Calculated properties

| formula | space group | case | functional | remark | result | experiment |
|---|---|---|---|---|---|---|
| alpha-quartz O$_{2}$Si | P3$_{2}$21, No. 154 | substitutional P on the O site (PO), energetically preferred configuration in each charge state | HSE | the spin is unsure; the supercell may bias an open shell's anisotropy; not checked against measurements | slope of the formation energy with tensile biaxial strain in the (001) plane (charge +1, Fermi level at the valence band top) -74 meV/%; slope of the formation energy with tensile strain under uniaxial stress along [100] (charge +1, Fermi level at the valence band top, minimum over orientations) -81 meV/%; slope of the formation energy with tensile strain under uniaxial stress along [100] (charge +1, Fermi level at the valence band top, maximum over orientations) -8 meV/% | - |
| reaction RuBr$_{2}$(g) → RuBr(g) + Br(g) | - | - | ωB97M-V//ωB97X-D3(BJ) | not checked against measurements; includes a large, rough spin-orbit shift | bond dissociation energy at 0 K 3.09 eV | - |
| zinc-blende SiC (3C, F-43m) with 3.7% Ge substitution on the C sublattice (1.8×10²¹ dopants/cm³) | - | periodic charge-neutral doping, pristine r2SCAN lattice constants, SOC not included | TASK on r2SCAN geometries | not checked against measurements; the valence band edge is ill-defined | calculated mean energy of the impurity band in the gap (above the valence band edge) 0.49 eV; calculated bottom of the impurity band in the gap (above the valence band edge) 0.09 eV; calculated top of the impurity band in the gap (above the valence band edge) 0.85 eV; filling of the impurity band in the gap 100 %; share on Ge of the impurity band in the gap 28 %; share on Ge's neighbors of the impurity band in the gap 19 % | - |
| acid hydrolysis of the Si–F bond in Si(SiH$_{3}$)$_{3}$–F (a cluster model of halogen-etched silicon) by H$_{3}$O⁺ in aqueous solution | - | 1 further explicit water, etchant at 1 mol/L, direct path with no adduct | DLPNO-CCSD(T)/CBS//B3LYP-D4 plus ωB97M-V/SMD solvation | this method missed its lab check; the change with temperature is unreliable; rough, as its top isn't a saddle; with so few waters the separated reactants lie too high, so the etchant seems too reactive | log10 of the Eyring rate per bond in s⁻¹ (80 °C, 1 mol/L of etchant) -3.8; log10 of the Eyring rate per bond in s⁻¹ (160 °C, 1 mol/L of etchant) -2.0 | - |
| 4H-SiC | P63mc | O on C's site next to a vacancy of C, 4H polytype, charge +1, spin 1/2, on the hexagonal site of C and the quasi-cubic site of C, about Cs symmetry, nucleus: Si with 4 C at 1.88 to 1.90 Å, 3.06 Å from the atom with the most spin, mean of 2 alike | r2SCAN on HSE06 geometries | - | net spin on the atom (in its Voronoi cell) 0.016 electrons | - |
| bare (100) face of TiN | - | reaction Ru(EtCp)(dmpd) → Ru(EtCp)* + dmpd* (Ru(EtCp)(dmpd) = (2,4-dimethylpentadienyl)(ethylcyclopentadienyl)ruthenium) at a full inhibitor layer of butylphosphonic acid (bound by BuPO3H2 → PC4H10O3* + ½ H2; 5.6 per nm²), 1.78 nm² surface unit cell, gas-phase pressure of 10 Pa | transition-state theory on rev-vdW-DF2//r2SCAN+rVV10 | not checked against measurements; a structure isn't fully relaxed; a surface atom is drawn up, over an unknown barrier; from a constrained structure, not a true saddle; its electronic state is in doubt; with estimated vibrations | log10 of the rate constant of the reaction from the adsorbed state in s⁻¹ (250 °C) -94.6 | - |
| In$_{3}$S$_{4}$ | Fd$\bar{3}$m, No. 227 | relaxed using the r2SCAN functional | LAK + Boltzmann transport with a constant relaxation time | the same calculation in r2SCAN missed its lab check on Hall coefficients for a constant mean free path | ordinary weak-field Hall coefficient at 295 K (negative if electron-like) -8.71 ×10⁻¹⁰ m³/C | - |
| a vacancy of O at the 180° domain wall on (010) in polar orthorhombic (Pca21) HfO2 | - | with the tetragonal pattern reversed and the polar layers in register, which is locally Pbca, charge +1, defect at (0.25, 0.25, 0.25) of the non-polar parent's cell, 4-fold O site, one defect per 53 Å² of wall, wall moving with oxygen crossing the cation plane | HSE06 on r2SCAN+rVV10 geometries | not checked against measurements; uncorrected for its images' field, which can attract the wall | barrier for the wall to step through the defect (easier direction) 1.132 eV; barrier for the wall to step through the defect (harder direction) 1.181 eV; highest overall climb for the wall to pass the defect (easier direction) 1.205 eV; highest overall climb for the wall to pass the defect (harder direction) 1.206 eV | - |
| the reaction Ta(NH3)Br4* → Ta(NH2)Br4* + H* on N-terminated ε-TaN(10-11) | - | - | r2SCAN+rVV10//rev-vdW-DF2 | the same calculation in rev-vdW-DF2 missed its lab check; a reactant or product has no intact minimum | activation barrier from the adsorbed reactant 1.29 eV | - |
| Hf-site Ag in amorphous Hf$_{41}$Si$_{11}$N$_{48}$ | - | avg. over sites | r²SCAN | not checked against measurements; a learned potential made the glass; some hops end in hardly any well; sites were chosen for an easy hop of the host's atom | barrier to hop into a neighbouring Hf vacancy 0.26 eV | - |
| IrLi | P$\bar{6}$m2, No. 187 | - | HSE | not checked against measurements | product ρλ of resistivity and mean free path (constant mean free path, along a) 5.43 ×10⁻¹⁶ Ω m²; product ρλ of resistivity and mean free path (constant mean free path, along c) 1220 ×10⁻¹⁶ Ω m²; product ρλ of resistivity and mean free path (constant mean free path, averaged over directions) 8.13 ×10⁻¹⁶ Ω m² | - |
| RuTi | Pm-3m | Mo migration by the vacancy mechanism, on Ru's site, paired with a vacancy of Ru | r²SCAN | this method missed its lab check; an upper bound | activation energy of diffusion at a fixed vacancy concentration 4.30 eV | - |
| Cl/Si(001)-(2×1) with ε∥ = −1.5% | - | reaction H(g) + Cl* → HCl(g) (abstraction by a radical) at a surface Si atom, lateral cell area of 2.29 nm² | transition-state theory on r2SCAN+rVV10 | this method missed its lab check on barriers | log10 of the rate of crossing the barrier in s⁻¹ (from the gas at 1 Torr, per free site, 400 °C) 4.5; log10 of the rate of crossing the barrier in s⁻¹ (from the gas at 1 Torr, per free site, 600 °C) 4.8; log10 of the rate of crossing the barrier in s⁻¹ (from the gas at 1 Torr, per free site, 800 °C) 5.1; log10 of the rate of crossing the barrier in s⁻¹ (from the gas at 1 Torr, per free site, 1000 °C) 5.2 | - |
| amorphous carbon-doped silicon oxide (SiCOH) with a methyl/Si molar ratio of two thirds (represented by Si$_{27}$C$_{18}$O$_{45}$H$_{54}$) | - | reaction Si-O + H2O → Si-OH + H-O of one molecule with one Si-O bond, for one 1.61 Å Si–O bond chosen for its low-energy transition state, attacked Si coordinated by 4 O, leaving O by 2 Si, Si–O–Si angle 133° | PBE0-D3(BJ) on r2SCAN+rVV10 geometries | not checked against measurements; the glass is a bond-switching model | energy of the molecule beside the bond before it reacts (relative to the free gas and the empty glass) -0.11 eV | - |
| isolated Ga atom on a suspended pristine 1H-MoTe$_{2}$ monolayer | - | as adsorbed | r2SCAN+rVV10 | - | Bader charge of Ga 0.45 e; Hirshfeld moment of Ga 0.00 μB; net spin moment 1 μB; shortest Ga-Te distance 2.87 Å | - |
| reaction Ru(cymene)(chd)(g) + 2 CH3CH2OH(g) → Ru(s) + C6H6(g) + 2 CH3CHO(g) + 5 C2H4(g) | - | chd: 1,3-cyclohexadiene, cymene: p-cymene | rev-vdW-DF2 | this method missed its lab check, putting depositions too far uphill | electronic reaction energy 4.02 eV; reaction free energy with each gas at 1 bar (200 °C) -0.58 eV; reaction free energy with each gas at 1 bar (300 °C) -1.43 eV; reaction free energy with each gas at 1 bar (400 °C) -2.26 eV | - |
| Y–Pb pair (neutral atoms, isolated) | - | lowest state found, E(AB) − E(A) − E(B) | scalar-relativistic LDA | not checked against measurements | interaction energy (0.35 Å apart) 10756.0 eV; interaction energy (0.4 Å apart) 7414.0 eV; interaction energy (0.45 Å apart) 5195.5 eV; interaction energy (0.5 Å apart) 3714.3 eV; interaction energy (0.6 Å apart) 2042.3 eV; interaction energy (0.7 Å apart) 1201.8 eV | - |
| clean W(110) | - | surface W atom (bonded to 10 W, and to N of the adsorbate; level with the adsorbate-free surface's top heavy atom; one of 2 alike) beside reacted NH2 (split into NH (on W) and H (on W)), surface coverage 0.88 nm⁻² | r2SCAN ΔSCF on r2SCAN+rVV10 geometries | its lab check passed, but had no case like this; other products may be lower | core-level W 4f7/2 binding energy (from the Fermi level, calibrated to one measured line) 31.23 eV; core-level W 4f7/2 binding-energy shift (relative to the substrate's own line) -0.16 eV; initial-state part of the W 4f7/2 shift (relative to the substrate's own line) -0.02 eV; final-state (screening) part of the W 4f7/2 shift (relative to the substrate's own line) -0.14 eV | - |
| gas-phase electron-impact dissociative ionization e + Mo(C$_{4}$H$_{6}$)(CO) → Mo(C$_{4}$H$_{6}$)⁺ + CO + 2e | - | ligand: butadiene | CCSD(T)//ωB97X-D3(BJ) | not checked against measurements; some of this molecule's thresholds have a large triples correction | thermochemical threshold energy at 0 K 7.97 eV | - |
| 2×1 (001) face of Ge with hydrogen on the spectator sites and one dimer made up of the first atom and one P atom | - | reaction Cl* + H* → HCl(g) (recombinative desorption) at neighbouring atoms of two dimers in one row (Ge-Cl and Ge-H), P with no H attached, in-plane cell area 2.56 nm2 | r2SCAN+rVV10 | this method missed its lab check on barriers; no saddle was found | activation barrier 2.25 eV | - |
| antifluorite Ir$_{2}$P | - | - | rev-vdW-DF2 | - | volume 14 Å³ per atom | volume 14.19 Å³/atom (diffraction) |
| tetragonal Hf$_{0.5}$Zr$_{0.5}$O$_{2}$ in P42/nmc with La at 6.25% and Al at 6.25% of the cation sites and O vacancies at 3.12% of the O sites for charge neutrality | - | 0 GPa, Hf$_{14}$Zr$_{14}$La$_{2}$Al$_{2}$O$_{62}$ quasirandom supercell, single configuration | r2SCAN+rVV10 | the tetragonal cell is distorted, and is tetragonal only on average | mean Bader charge of La 2.17 e; mean Bader charge of Hf 2.72 e; mean Bader charge of Zr 2.69 e; mean Bader charge of Al 2.57 e; mean Bader charge of O -1.37 e | - |
| elementary step Mo(NH)(PF$_{3}$)$_{2}$* → MoN(PF$_{3}$)$_{2}$* + H* on β-Mo$_{2}$N(001) (Mo/N termination) | - | - | optB88-vdW//rev-vdW-DF2 | the same calculation in rev-vdW-DF2 missed its lab check | activation barrier from the adsorbed reactant 1.23 eV | - |
| gas-phase ion-pair dissociation e⁻ + WH$_{2}$F$_{4}$ → WH$_{2}$F$_{3}$⁺ + F⁻ + e⁻ | - | - | ωB97M-V//ωB97X-D3(BJ) | not checked against measurements | thermochemical threshold energy at 0 K 10.12 eV | - |